Simulation summary

DFT-HSE06 gives a two-dimensional structure of GeBiSbTe4 (under an in-plane biaxial strain of -2%) a calculated band gap of 0.73 eV.
DFT-PBE predicts that matlockite (PbFCl) (P4/nmm, No. 129) has a calculated band gap of 3.49 eV. Experiment gives it a band gap of 5.2 eV (single crystal, reflection spectroscopy).